| Compound | Space group | Method | Result | experimental value |
|---|---|---|---|---|
| Mg$_2$SeS | R$\bar{3}$m | DFT-r2SCAN | calculated smallest direct gap 3.44 eV | - |
| LiGaAl2SnAs4 | P3m1 | DFT-r2SCAN | calculated smallest direct gap 1.57 eV | - |
| AcHO | Pnma | DFT-HSE06 | calculated smallest direct gap 5.06 eV | - |
| Mg$_{13}$ZnSe$_{14}$ | P3m1 | DFT-HSE06 | calculated smallest direct gap 1.62 eV | - |
| Ga$_3$AlO$_6$ | R$\bar{3}$ | DFT-HSE06 | calculated smallest direct gap 5.42 eV; calculated SOC-corrected band gap 5.28 eV | Al0.5Ga1.5O3 (alloy, monoclinic beta, C2/m): band gap 5.15 eV (film, XPS energy loss onset) |
| GeSb$_2$Te | P6$_3$mc | DFT-HSE06 | calculated smallest direct gap 0.76 eV | - |
| Pb$_4$SnSe$_5$ | I4/m | DFT-HSE06 | calculated smallest direct gap 0.41 eV | - |
| Hg$_2$CdZnSe$_4$ | I$\bar{4}$2m | DFT-HSE06 | calculated smallest direct gap 0.78 eV | - |
| Gd2Si2O7 | P21/c | DFT-HSE06 | calculated smallest direct gap 6.43 eV | - |
| MgAs$_2$Cl$_2$ | R$\bar{3}$m | HSE06+D3 | calculated smallest direct gap 2.80 eV; density ρ 3.56 g/cm³; decomposition energy ΔE$_d$ (compound minus competing phases) 44 meV/atom | - |
| AgBiHfTiO$_6$ | R3 | DFT-HSE06 | calculated smallest direct gap 4.20 eV; calculated SOC-corrected band gap 3.94 eV | - |
| Tl$_2$ZnSiTe$_4$ | I$\bar{4}$2m | DFT-HSE06 | calculated smallest direct gap 1.03 eV; calculated SOC-corrected band gap 0.76 eV; density ρ 6.70 g/cm³; decomposition energy ΔE$_d$ (compound minus competing phases) 6 meV/atom | - |
| Mg$_3$N$_2$ | C2/m | DFT-HSE06 | calculated smallest direct gap 1.91 eV | Mg3N2 (anti-bixbyite, Ia-3): band gap 2.8 eV |
| SrLaTi$_2$O$_5$N | Pc | HSEsol | calculated smallest direct gap 2.78 eV; density ρ 5.90 g/cm³; decomposition energy ΔE$_d$ (compound minus competing phases) 12 meV/atom | - |
| CaBeTi$_2$O$_6$ | Pmc2$_1$ | DFT-HSE06 | calculated smallest direct gap 4.70 eV | - |
| BaNiO3 | Pnma, #62 | DFT-HSE06 | calculated smallest direct gap 3.41 eV; density ρ 6.10 g/cm³; decomposition energy ΔE$_d$ (compound minus competing phases) -12 meV/atom | - |
| CdZn$_5$Se$_3$S$_3$ | P1 | DFT-HSE06 | calculated smallest direct gap 2.52 eV; density ρ 4.77 g/cm³; decomposition energy ΔE$_d$ (compound minus competing phases) 16 meV/atom | - |
| AuIrS$_2$ | R$\bar{3}$m | DFT-HSE06 | calculated smallest direct gap 2.50 eV | - |
| Li2MgTiO4 | Pc | DFT-HSE06 | calculated smallest direct gap 6.93 eV | - |
| In2Se2S | P61 | DFT-HSE06 | calculated smallest direct gap 2.11 eV | - |
| WSi$_2$As$_2$P$_2$ | R3m | DFT-HSE06 | calculated smallest direct gap 0.94 eV | - |
| Hg2CdSe2S | Cmc21 | DFT-HSE06 | calculated smallest direct gap 0.62 eV | - |
| GaGeSe | R$\bar{3}$m | DFT-HSE06 | calculated smallest direct gap 0.98 eV; calculated SOC-corrected band gap 0.93 eV | - |
| KN$_3$H | P1 | HSEsol | calculated smallest direct gap 4.13 eV; density ρ 1.57 g/cm³; decomposition energy ΔE$_d$ (compound minus competing phases) 27 meV/atom | - |